Computed values

Calculations on L12 AlPt3 with RPBE yield a density of states N(E) averaged over approximately E_F ± 0.2 eV of 0.671 states/eV per atom and an avg. Fermi velocity v_F of 3.880 10⁵ m/s.

Calculations on tetragonal NiPdGeSi in P4mm (+1.6% biaxial strain in the (100) plane) with RPBE yield a density of states N(E) averaged over approximately E_F ± 0.2 eV of 0.302 states/eV per atom.

Calculations on tetragonal Al3Ga2As5 in I-4m2 (+1.6% biaxial strain in the (001) plane, other dimensions held) with GGA-PBE (remark: without LO-TO splitting) yield a maximum zone-center phonon frequency (no LO-TO splitting) of 362 cm^-1.

Calculations on trigonal AlGaAs2 in P3m1 with PET-OMat-S (machine-learned potential) yield a mean atomic volume of 23.7 Å^3/atom.

With MACE-MPA-0 (machine-learned potential), we obtain for monoclinic In2Sc5N7 in C2/m a mean atomic volume of 11.8 Å^3/atom.

Calculations on hexagonal Mo2NbCN2 in P-6m2 with GGA-PBE yield a density of states N(E) averaged over approximately E_F ± 0.2 eV of 0.291 states/eV per atom.

Calculations on cubic Zr2BiKO6 in Fm-3m with r²SCAN yield an E_form of -2.64 eV/atom.

Calculations on orthorhombic NiPdCoFe in Pmmm with GGA-PBEsol yield a lowest ω_opt(Γ) (< 0 if imaginary) of 133.0 cm^-1.

With GGA-PBE, we obtain for an atomically thin sheet of Bi4TeSe5 (remark: doubtful: it includes the strain energy of another functional's geometry) an E_form of -0.35 eV/atom.

Calculations on orthorhombic Li3PS2Se2 in Fmm2 with GGA-PBEsol yield a theoretical E_gap of 1.77 eV.

With HSE06, we obtain for an atomically thin sheet of TiHfTe4 a theoretical E_gap of 0.00 eV.

With PBE+D3(BJ), we obtain for trigonal Ge3S4Se2 in P-3m1 a lowest ω_opt(Γ) (< 0 if imaginary) of 23.22 cm^-1.

Calculations on trigonal MoTi3S7Se in P3m1 with r²SCAN yield a density of states N(E) averaged over approximately E_F ± 0.4 eV of 0.226 states/eV per atom.

Calculations on θ-TaN in P-6m2 (-3% biaxial strain in the (0001) plane) with SCAN yield a density of states N(E) averaged over approximately E_F ± 0.2 eV of 0.028 states/eV per atom, a ΔE vs. the undeformed cell of 53.94 meV atom⁻¹ and an avg. in-plane stress (+ = tension) of -28.09 GPa.

Calculations on defect chalcopyrite In2CdTe4 with GGA-PBE yield a cell parameter a of 6.407 Å, a c-axis length of 12.70 Å, a mass density of 5.431 g/cc and an average distance from each atom to its closest neighbor of 2.852 Å. Measurements on it find a = 6.19 Å and a density of 5.88 g/cm³ (tetragonal).

Calculations on monoclinic In6Te2Se3S in Cm (-1.5% biaxial strain in the (010) plane) with PBE+D3(BJ) yield a longest center-to-vertex distance in the S coordination polyhedron of 2.580 Å and an ε_zz (z normal to the (010) plane) of 0.830 %.

Calculations on MgPbBi2 in P4/mmm with PET-OMat-S (machine-learned potential) yield an E_form of 0.00 eV/atom.

Calculations on monoclinic Pd4GeSi3 in Pm (+1% uniaxial strain along [100]) with GGA-PBE yield a mean atomic volume of 15.5 Å^3/atom.

With PET-MAD-S 1.6 (machine-learned potential), we obtain for rutile TiO2 (+1.5% shear strain between [001] and [100]) a ΔE vs. the undeformed cell of 0.909 meV atom⁻¹ and a shear stress of 1.842 GPa.

With HSEsol, we obtain for monoclinic Sn4SSe3 in Pm (+1% uniaxial strain along [001]) a theoretical E_gap of 1.06 eV. Measurements on unstrained Sn4SSe3 (alloy, Pnma) find a band gap of 0.94 eV (300 K).

Calculations on trigonal MgBrI in P3m1 (+1.6% uniaxial strain along [11-20], other dimensions held) with PBE+D3(BJ) yield a ΔE vs. the undeformed cell of 1.167 meV atom⁻¹ and a σ_uniaxial (tensile > 0) of 0.827 GPa.

With GGA-PBEsol, we obtain for InAlPAs in P3m1 (-1% biaxial strain in the (0001) plane) (remark: without LO-TO splitting) a maximum zone-center phonon frequency (no LO-TO splitting) of 411 cm^-1.

Calculations on hexagonal SiNiGe in P63/mmc with LDA yield an E_form of 0.37 eV/atom.

Calculations on Ni3Pd in P63/mmc with SevenNet-l3i5 (machine-learned potential) yield a G_Hill of 49.19 GPa, an isotropic Young's modulus in the Voigt–Reuss–Hill (VRH) scheme of 135.9 GPa, a total-energy difference E − E_Fm-3m of -90.65 meV atom⁻¹, a ν_VRH of 0.381, a longitudinal sound speed in the polycrystalline material of 5.140 km s⁻¹ and a polycrystalline transverse sound velocity of 2.254 km s⁻¹.

With PBE+D3(BJ), we obtain for trigonal Ga8Se7S in P3m1 a cell parameter a of 3.752 Å, a c-axis length of 31.56 Å, a mass density of 4.932 g/cc, an average distance from each atom to its closest neighbor of 2.448 Å, a minimum first-shell coordination distance d_min of Ga of 2.391 Å and a longest center-to-vertex distance in the Ga coordination polyhedron of 2.471 Å.

Calculations on monoclinic Nb2AsP in Cm (-0.8% uniaxial strain along [100]) with GGA-PBE yield a cell parameter a of 11.97 Å, a lattice parameter b of 3.421 Å, a c-axis length of 10.23 Å, a mass density of 7.225 g/cc, an average distance from each atom to its closest neighbor of 2.557 Å and a minimum first-shell coordination distance d_min of Nb of 2.523 Å.

With GGA-PBE, we obtain for trigonal AlTi2La3O9 in P-3m1 a cell parameter a of 5.528 Å, a c-axis length of 6.781 Å, a mass density of 6.324 g/cc and an average distance from each atom to its closest neighbor of 2.085 Å.

Calculations on tetragonal AgNb in P4/mmm (+3% biaxial strain in the (001) plane) with LAK yield a density of states N(E) averaged over approximately E_F ± 0.2 eV of 0.879 states/eV per atom and an avg. Fermi velocity v_F of 5.403 10⁵ m/s.

With GGA-PBE, we obtain for tetragonal AgScRb2Br6 in P4/mmm (P4/mmm order with 67% unlike pairs) a mass density of 3.890 g/cc and an average distance from each atom to its closest neighbor of 2.906 Å.

Calculations on HfWTi2Si4 in Pm (+2% uniaxial strain along [010]) with GGA-PBEsol yield a mean atomic volume of 15.0 Å^3/atom.

Calculations on RbAgO in I4/mmm (started as I4/mmm) with r²SCAN yield a mean atomic volume of 24.4 Å^3/atom. As measured, RbAgO (I4/mmm) has a volume of 23.74 Å³/atom (diffraction).

Calculations on B2 CoFe in Pm-3m with GGA-PBE yield a mean atomic volume of 11.5 Å^3/atom. Measurements on CoFe (Pm-3m) find a volume of 11.66 Å³/atom (diffraction).